First-principles data

* Heusler Ni2NbAl: MS2 net moment 0.0 μB per atom
* alpha-germanium selenide: PBEsol theoretical band gap 0.4 eV [experimental value: band gap = 1.2 eV (optical)]
* orthorhombic GdPt (Pnma): vdW-DF-cx lattice constant a 7.050 Å, lattice constant b 4.484 Å, lattice constant c 5.571 Å [experimental value: a = 7.164, b = 4.458, c = 5.574 Å (diffraction, on the paper's own axes)]
* hcp terbium: vdW-DF-cx (remark: 4f moments left out) spin moment of Tb 0.00 μB [experimental value: ordered moment = 9.5 μB (hcp, for Tb, neutron diffraction)]
* monoclinic Y2Mo4O15 (P2_1/c): PBE+D3 (remark: D3 may have made this false) volume 16 Å³ per atom [experimental value: volume = 15.79 Å³/atom (293 K, diffraction)]
* orthorhombic silicon disulfide: SCAN lattice constant a 5.689 Å, lattice constant b 9.752 Å, lattice constant c 5.537 Å [experimental value: a = 5.564 Å (structure determination, on the paper's own axes)]
* hexagonal DyCuGe (P6_3mc): BEEF-vdW volume 19 Å³ per atom
* cubic lutetium nitride (Fm-3m): B3LYP volume 14 Å³ per atom [experimental value: volume = 13.53 Å³/atom (diffraction)]
* monoclinic tellurium tetrachloride (C2/c): MS2 energy of formation -0.7 eV per atom [experimental value: formation enthalpy = -326.4 kJ/mol (298 K)]
* monoclinic Na2ZnGe2S6 (Cc): B3LYP (remark: it relaxed far from the starting structure) lattice constant a 7.511 Å, lattice constant b 12.682 Å, lattice constant c 12.020 Å, cell angle β 103.76 degrees
* cubic silver (Fm-3m): HSE06 volume 18 Å³ per atom [experimental value: volume = 17.06 Å³/atom (diffraction)]
* Na2CdGe2S6 (Cc), on the r2SCAN structure: G₀W₀@HSE06 theoretical band gap 4.3 eV
* tetragonal neodymium tetraboride (P4/mbm): r²SCAN+D4 lattice constant a 7.219 Å, lattice constant c 4.107 Å [experimental value: a = 7.219, c = 4.102 Å (tetragonal)]
* C15 ZrCr2 (Fd-3m): revPBE isotropic shear modulus 55.7 GPa, isotropic Young's modulus 151 GPa, isotropic Poisson's ratio 0.355, elastic constant C11 242 GPa, elastic constant C12 139 GPa, elastic constant C13 139 GPa
* NH6AsO4 (I-42d): HSEsol energy of formation -1.0 eV per atom [experimental value: formation enthalpy = -251.47 kcal/mol (298 K)]
* Cs2W3O9(TeO3) (P63): MS2 energy of formation -2.0 eV per atom